At the PBE level, L12 PbPt<sub>3</sub> shows an average volume per atom of 17.6 Å³ per atom. As measured, PbPt3 (Pm-3m) has a volume of 16.71 Å³/atom (diffraction).

According to r²SCAN+rVV10, HgAsO<sub>3</sub> (space group #162) has an average volume per atom of 15.6 Å³ per atom.

According to LDA, Ti4C3N (space group Pm-3m) has a ΔE<sub>f</sub> of -1.27 eV per atom.

At the r²SCAN level, CrNdOS (space group #129) (remark: 4f levels left out) shows a calculated band gap of 0.91 eV.

At the HSE06 level, SrCa2TeO6 (space group Pc) shows a calculated band gap of 5.39 eV.

At the HSE06 level, InBaGeH (space group #156) shows a calculated direct gap E<sub>g</sub>^dir of 0.83 eV, a D<sub>calc</sub> of 5.67 g/cm3 and a signed distance to the hull of all other phases (positive above) of -32 meV atom⁻¹.

According to r²SCAN, LaTcGe (space group P4/nmm) has a ΔE<sub>f</sub> of -0.55 eV per atom.

At the r²SCAN level, VScSi (space group #189) shows a D<sub>calc</sub> of 4.11 g/cm3, a signed distance to the hull of all other phases (positive above) of 109 meV atom⁻¹, an E<sub>coh</sub> per atom of 5.03 eV per atom and a density of states at the Fermi level of 0.22 per eV per atom.

According to HSE06, Ca2AgBiS4 (space group P21/m) has a calculated direct gap E<sub>g</sub>^dir of 2.32 eV.

At the r²SCAN level, Tl<sub>4</sub>CsBr<sub>3</sub>Cl<sub>2</sub> (space group #166) shows a calculated band gap of 2.84 eV.

At the HSE06 level, ullmannite-type IrBiSe shows a calculated band gap of 1.18 eV.

At the r²SCAN level, AlFeLi<sub>2</sub>O<sub>4</sub> (space group #31) shows a largest site-resolved magnetic moment of 3.71 μB, a volume magnetization μ<sub>0M</sub> of 0.00 T and an energy of the lowest non-ferromagnetic order relative to the ferromagnetic state of -7.3 meV per magnetic atom.

At the r²SCAN level, UReC2 (space group Pnma) shows a net spin moment of 0.28 μ_B/atom.

According to HSE06, CdMg<sub>2</sub>As<sub>2</sub> (space group #156) has a calculated direct gap E<sub>g</sub>^dir of 0.95 eV and a D<sub>calc</sub> of 4.75 g/cm3.

At the r²SCAN+U+rVV10 level, Mn<sub>2</sub>Se<sub>2</sub>O<sub>7</sub> (space group #146) shows a ΔE<sub>f</sub> of -1.30 eV per atom.

At the PBE level, sodium yttrium oxide (space group #166) shows a net spin moment of 0.00 μ_B/atom.

According to r²SCAN, Ta<sub>2</sub>FeS<sub>6</sub> (space group #147) has a D<sub>calc</sub> of 6.86 g/cm3, a signed distance to the hull of all other phases (positive above) of 203 meV atom⁻¹ and an E<sub>coh</sub> per atom of 5.03 eV per atom.

At the r²SCAN+U+rVV10 level, MgCrSi2O6 (space group C2/c) shows a ΔE<sub>f</sub> of -2.85 eV per atom.

At the PBE level, DyAu2Ga (space group P21/c) shows a ΔE<sub>f</sub> of -0.70 eV per atom.

According to HSE06, Au<sub>2</sub>RbBr<sub>7</sub> (space group #2) has a calculated direct gap E<sub>g</sub>^dir of 1.59 eV.

According to r²SCAN+rVV10, HgPbCs<sub>2</sub>F<sub>6</sub> (space group #148) has an average volume per atom of 20.4 Å³ per atom.

At the r²SCAN level, hexagonal PbPt shows a ΔE<sub>f</sub> of -0.31 eV per atom. Experiment gives PbPt (P63/mmc) a formation enthalpy of -69 kJ/mol, or -0.36 eV per atom (give or take 0.034, by direct synthesis calorimetry).

According to r²SCAN+rVV10, MgMnO<sub>4</sub>H<sub>2</sub> (space group #14) has a calculated band gap of 1.94 eV.

At the r²SCAN level, RbFe(CO3)2 (space group P-421m) shows a ΔE<sub>f</sub> of -1.60 eV per atom.